PET-OMat-S (machine-learned potential) predicts that Hf2AgNi3Al2 (space group P-4m2) (remark: doubtful: the cell is unstable against strain in DFT) has an elastic constant C11 of 193.1 GPa, an elastic constant C12 of 121.3 GPa, an elastic constant C13 of 135.0 GPa, an elastic constant C33 of 173.0 GPa and an elastic constant C44 of -11.24 GPa.
r2SCAN meta-GGA gives Sc3C2 (space group R-3c) an energy of formation of -0.6 eV/atom.
r2SCAN+SOC predicts that Au3PtGa4 (space group P4/mmm) has an energy of formation of -0.1 eV/atom.
r2SCAN0 gives TiSi2C3 (space group I-4m2) (uniaxially strained by +0.75% along [001]) a calculated smallest direct gap of 2.590 eV.
MACE-MPA-0 (machine-learned potential) predicts that PdAgN2 (space group P6_3/mmc) (remark: without LO-TO splitting) has a top optical phonon of 531 cm-1.
non-SCC DFTB (tight binding) gives orthorhombic tridymite (SiO2) (space group C2221) (at 4.5 GPa) a volume of 12 Å³/atom. Experimentally, SiO2 (C2221) at ambient pressure has a volume of 15.08 Å³/atom (diffraction).
r2SCAN meta-GGA predicts that NaBa2TaO5 (space group Immm) has an energy of formation of -2.8 eV/atom.
r2SCAN meta-GGA predicts that Mg3In2O6 (space group R3m) has an energy of formation of -2.3 eV/atom.
GGA-PBEsol gives In3Al2P5 (space group I-4m2) a bulk modulus of 75 GPa.
SevenNet-0 (machine-learned potential) predicts that TaIr3Al2 (space group P4/mmm) has a lowest optical phonon at the zone centre (negative if imaginary) of 61.34 cm⁻¹.
GGA-PBEsol predicts that NaBiZr2O6 (space group R3) (remark: without LO-TO splitting) has a top optical phonon of 762 cm-1.
revPBE0 predicts that gamma-tellurium dioxide (-3.6% axial strain along [100] at fixed cross-section) has a calculated smallest direct gap of 5.218 eV. Experiment gives unstrained TeO2 (alpha-TeO2 (paratellurite), P41212) a smallest direct gap of 3.79 eV (powder, diffuse reflectance spectroscopy).
GGA-PBEsol predicts that NbMo2 (space group Cmcm) (at 4 GPa) has a density of states within about 0.2 eV of the Fermi level of 0.511 states/eV per atom.
r2SCAN+rVV10 gives fluorite-type nickel disilicide (biaxial ε_∥ = -0.75%, (110) plane) a density of states within about 0.2 eV of the Fermi level of 0.271 states/eV per atom, a mean Fermi velocity of 6.507 10⁵ m/s, a Drude plasma energy (mean over directions) of 5.364 eV, a resistivity times mean free path, ρλ (mean over directions) of 13.63 10⁻¹⁶ Ω m², an energy relative to the unstrained cell of 1.405 meV/atom and a mean in-plane stress, positive in tension of -2.328 GPa. In experiments on unstrained NiSi2 (Fm-3m), the plasma energy is 4.6 eV.
GGA-PBEsol predicts that BaCa3Te4 (space group Cmmm) has a bulk modulus of 38 GPa.
BEEF-vdW predicts that Ti3Fe2Ga3 (space group P-62m) has a volume of 15 Å³/atom.